LiGaSnSe$_4$ in Ama2, #40; PET-OMAD-S (machine-learned potential); bulk elastic modulus: 24 GPa
Sb$_7$O$_5$F$_{11}$ in C2, #5, 7.5 GPa; GGA-PBEsol; lattice parameter a: 13.12 Å; unit-cell edge length b: 5.134 Å; c: 8.759 Å; mass density: 6.460 g/cm3; average nearest-neighbor distance: 2.109 Å; shortest center-to-vertex distance in the O coordination polyhedron: 2.031 Å
Te2SeSO8 in Cm, no. 8, uniaxial ε_[010] = +1%, ε⊥ = 0; evGW0@r2SCAN; calculated minimum direct band gap: 4.822 eV
Si$_2$CO$_6$ in C2, #5, under biaxial strain of +0.5% in the (001) plane; GGA-PBEsol; E$_{strain}$: 0.111 meV/atom; average in-plane stress (σ$_{xx}$ + σ$_{yy}$)/2 (tensile > 0): 0.773 GPa
Si4Ge3Sn in Pmm2, +4.5% biaxial strain in the (010) plane; r²SCAN; lattice parameter a: 4.182 Å; unit-cell edge length b: 7.893 Å; c: 5.909 Å; mass density: 3.822 g/cm3; average nearest-neighbor distance: 2.460 Å; shortest center-to-vertex distance in the Sn coordination polyhedron: 2.607 Å
C$_3$H$_9$ClSi in P2$_1$/m, #11; BLYP+D3 (remark: doubtful); orientationally averaged effective hole mass (harmonic average): 2.250 m0
Hf$_3$TiRh$_4$Si$_4$ in Pm, #6; GGA-PBEsol; mean atomic volume: 15.1 Å3/atom
Ca$_2$Ni$_2$Cu in Immm, #71; LDA; ΔH$_f$: -0.12 eV per atom
Co$_5$Cu in P2/m, #10, under biaxial strain of -3% in the (010) plane; GGA-PBEsol; net magnetic moment μ: 1.29 μB/atom
corundum-type Mg$_4$Ta$_2$O$_9$ in P-3c1, #165, 12 GPa; mBJ; calculated minimum direct band gap: 5.933 eV
CoPdNi$_6$ in P-6m2, #187; GGA-PBEsol; calculated band-gap energy: 0.00 eV
TiWV$_2$C$_4$ in C2/m, #12; r2SCAN+D3(BJ); near-Fermi-level density of states (DOS, window half-width ≈ 0.2 eV): 0.424 states/eV per atom
Ir$_6$SnGe in P4/nbm, #125; LDA; near-Fermi-level density of states (DOS, window half-width ≈ 0.4 eV): 0.702 states/eV per atom
YInTi2O7 in Imma; GGA-PBEsol; Debye temperature (elastic): 566.4 K
Fe3AlGe2 in P6/mmm, no spin; rMS-RPBEl (remark: doubtful: it includes the strain energy of another functional's geometry); ΔE relative to the FM-initialized calculation: 434.4 meV per Fe atom
PtIrCu$_2$Al$_6$ in P3m1, #156; MACE-MPA-0 (machine-learned potential); polycrystalline shear modulus in the Voigt-Reuss-Hill approximation: 69.30 GPa; aggregate Young's modulus Y (VRH): 177.5 GPa; C$_{11}$: 213.8 GPa; C$_{12}$: 85.24 GPa; C$_{13}$: 82.62 GPa; C$_{33}$: 297.2 GPa
Pd$_4$CuIn$_5$ in P3m1, #156, under biaxial strain of -1% in the (0001) plane; r²SCAN; out-of-plane strain normal to (0001): 1.123 %
Ca$_2$CdPBi in Cmc2$_1$, #36, -2.25% strain applied along the [100] axis; evGW@r2SCAN; calculated band-gap energy: 0.99 eV
In$_3$Y$_4$BN$_8$ in P3m1, #156; HLE17; calculated band-gap energy: 0.42 eV
Sr$_2$Cr$_2$O$_5$ in Pmmm, #47; GGA-PBEsol; mass density: 5.413 g/cm3; average nearest-neighbor distance: 2.044 Å; lattice parameter a: 3.780 Å; unit-cell edge length b: 3.841 Å; c: 7.589 Å; average distance from the Cr site to its first coordination shell: 1.905 Å
Pt$_3$Ni$_3$Cd$_2$ in Pmmm, #47; r²SCAN; calculated band-gap energy: 0.00 eV
Y$_2$C electride; revTPSS; near-Fermi-level density of states (DOS, window half-width ≈ 0.2 eV): 0.910 states/eV per atom; mean carrier speed at the Fermi energy: 2.069 10⁵ m/s
CrInF$_6$ in R-3, #148; MACE-MPA-0 (machine-learned potential); polycrystalline shear modulus in the Voigt-Reuss-Hill approximation: 30.23 GPa; aggregate Young's modulus Y (VRH): 67.16 GPa; C$_{11}$: 63.01 GPa; C$_{12}$: -12.38 GPa; C$_{13}$: 24.22 GPa; C$_{33}$: 91.69 GPa
Ca$_3$Y in P4/mmm, #123; PET-OMAD-S (machine-learned potential); ΔH$_f$: 0.07 eV per atom
InB$_4$P$_3$As$_2$ in R3m, #160; LDA; near-Fermi-level density of states (DOS, window half-width ≈ 0.2 eV): 0.181 states/eV per atom
SmCo3B2 in P6/mmm, -2.4% uniaxial strain parallel to [0001]; GGA-PBEsol; mean atomic volume: 10.6 Å3/atom; vs expt.: unstrained SmCo3B2 (P6/mmm): volume 11.29 Å³/atom (diffraction)
CH$_3$N$_3$O$_2$Se in P-1, #2; DSH; calculated band-gap energy: 7.15 eV
RbCl$_2$ in I4/mmm, #139; AM05; mean atomic volume: 35.6 Å3/atom
Cu$_2$SiSe$_4$ in I-42m, #121; r²SCAN; lattice parameter a: 5.434 Å; c: 10.46 Å; mass density: 5.066 g/cm3; average nearest-neighbor distance: 2.313 Å; shortest center-to-vertex distance in the Si coordination polyhedron: 2.290 Å; maximum distance from Si to its first-shell neighbors: 2.290 Å
RbScS$_2$ in P6$_3$/mmc, #194; revM06; calculated band-gap energy: 4.37 eV
InB$_2$NAsP in Pm, #6; GGA-PBEsol; ΔH$_f$: -0.17 eV per atom
NbWIrCu in Pmm2, #25; MS-B86bl; calculated band-gap energy: 0.00 eV